Calculated properties

| Formula | Symmetry | Functional | Result | lab value |
|---|---|---|---|---|
| Ag2LuBiS4 | R-3m | DFT-HSE06 | computed smallest direct band-gap energy E$_{g}$,dir 2.12 eV | - |
| OsAsTe | No. 216 | DFT-HSE06 | computed smallest direct band-gap energy E$_{g}$,dir 0.97 eV | - |
| Mg$_{2}$ZrBr$_{6}$ | No. 11 | DFT-HSE06 | computed smallest direct band-gap energy E$_{g}$,dir 0.92 eV | - |
| LiThON | No. 62 | DFT-HSE06 | computed smallest direct band-gap energy E$_{g}$,dir 4.45 eV | - |
| Cs$_{2}$KAgTe | No. 36 | DFT-PBE | computed smallest direct band-gap energy E$_{g}$,dir 1.30 eV | - |
| SrAgSb | No. 194 | DFT-HSE06 | computed smallest direct band-gap energy E$_{g}$,dir 0.96 eV | - |
| BaHgO$_{2}$ | No. 58 | r²SCANh | computed smallest direct band-gap energy E$_{g}$,dir 4.16 eV; volumetric mass density 7.33 g cm⁻³ | - |
| ZrF$_{4}$ | No. 14 | r²SCAN0 | computed smallest direct band-gap energy E$_{g}$,dir 9.21 eV; volumetric mass density 4.70 g cm⁻³ | ZrF4 (monoclinic, C2/c): density = 4.6 g/cm³ (single crystal) |
| TlYZr$_{2}$S$_{6}$ | No. 193 | DFT-HSE06 | computed smallest direct band-gap energy E$_{g}$,dir 2.54 eV | - |
| RbCuBr$_{4}$ | No. 15 | DFT-HSE06 | computed smallest direct band-gap energy E$_{g}$,dir 1.45 eV | - |
| Pb$_{2}$CdI$_{6}$ | No. 164 | DFT-HSE06 | computed smallest direct band-gap energy E$_{g}$,dir 2.95 eV | - |
| AgSrTeF | No. 129 | DFT-HSE06 | computed smallest direct band-gap energy E$_{g}$,dir 2.22 eV | - |
| YOF | No. 164 | HSE06+D3 | computed smallest direct band-gap energy E$_{g}$,dir 6.68 eV; volumetric mass density 5.21 g cm⁻³; energy relative to competing phases 38 meV per atom | YOF (R-3m): band gap = 7.2 eV (powder); YOF (phase not stated): density = 5.18 g/cm³ |
| CaIn$_{2}$P$_{2}$ | No. 194 | DFT-HSE06 | computed smallest direct band-gap energy E$_{g}$,dir 1.26 eV | - |
| CoAsS | No. 31 | DFT-HSE06 | computed smallest direct band-gap energy E$_{g}$,dir 1.78 eV | - |
| BaBiCuS3 | Cmcm | DFT-HSE06 | computed smallest direct band-gap energy E$_{g}$,dir 2.27 eV | - |